Simulation summary

DFT (LDA) gives Si2N2O (Cmc21) (-2.4% uniaxial strain along [100]) a V/N of 11.7 A^3/atom. In the lab, unstrained Si2N2O (Cmc21) shows a volume of 11.81 Å³/atom (diffraction).

GFN1-xTB (tight binding) predicts that B2NP (P3m1) has a V/N of 10.6 A^3/atom.

PET-OMat-S (machine-learned potential) gives HgZnBiCl (P3m1) a V/N of 34.1 A^3/atom.

PET-MAD-S 1.6 (machine-learned potential) predicts that CsRbScTlCl6 (F-43m) has a V/N of 33.5 A^3/atom.

EAM (force field) gives WMoAl10 (P312) (+2% isotropic strain within the (0001) plane) a V/N of 17.4 A^3/atom.

DFT-PBEsol predicts that InGaAl4P6 (C222) (uniaxial strain ∥ [010]: -1.5%) has a V/N of 21.0 A^3/atom.

DFT (LDA) gives PtNi2 (Cmmm) a V/N of 11.8 A^3/atom.

DFT-PBEsol predicts that Ca2MgPbGe2 (P-4m2) (P-4m2 order with 67% unlike pairs) has a V/N of 27.6 A^3/atom.

PET-MAD-S 1.6 (machine-learned potential) gives Ba2TiSnO6 (P4/mmm) (-1% biaxial strain in the (110) plane) a V/N of 13.3 A^3/atom.

PBE+D3(BJ) predicts that SnZnTe2 (P-6m2) has a V/N of 34.5 A^3/atom.

DFT-PBE gives C40 niobium disilicide (P6422) a V/N of 14.8 A^3/atom. In the lab, it shows a volume of 14.60 Å³/atom (diffraction).

DFT-PBEsol gives L12 Ni3Fe (+2.4% isotropic strain within the (001) plane) a V/N of 10.8 A^3/atom. When unstrained Ni3Fe (Pm-3m) is measured, the volume is 11.14 Å³/atom (diffraction).

DFT (LDA) gives Sn3Ta3C4Ge2 (P3m1) a V/N of 17.5 A^3/atom.

DFT-PBEsol gives Mo3Al8 (C2/m) a V/N of 14.8 A^3/atom.

DFT-PBE predicts that sodium metasilicate (Na2SiO3) (Cmc21) has a V/N of 13.3 A^3/atom. In the lab, it shows a volume of 12.58 Å³/atom (diffraction).

DFT-PBE gives In5P3As2 (Cm) (uniaxial strain ∥ [001]: -0.5%) a V/N of 27.6 A^3/atom.

Stillinger-Weber (force field) gives CdZn4S5 (I-4m2) (+2% isotropic strain within the (110) plane) a V/N of 21.1 A^3/atom.

DFT-PBEsol predicts that LiPdAl2 (Fm-3m) has a V/N of 13.8 A^3/atom. Experimentally, it has a volume of 13.81 Å³/atom (diffraction).

DFT-r2SCAN gives HfZr2Ti2N5 (R3m) (+1.6% isotropic strain within the (0001) plane) a V/N of 11.2 A^3/atom.

DFT-PBE predicts that VWS4 (P21/c) (at 5 GPa) has a V/N of 16.6 A^3/atom.

DFT-PBEsol gives LiLaO2 (C2/m) a V/N of 17.5 A^3/atom.

DFT-PBEsol gives MnCo2NiAl4 (Pmmm) (P4/mmm ordering) a V/N of 11.6 A^3/atom.

GFN1-xTB (tight binding) predicts that zinc-blende AlAs (F-43m) (+0.75% uniaxial strain along [111]) has a V/N of 21.8 A^3/atom. In the lab, unstrained AlAs (F-43m) shows a volume of 22.67 Å³/atom (diffraction).

DFT-PBEsol predicts that MgZnO2 (P3m1) has a V/N of 11.9 A^3/atom.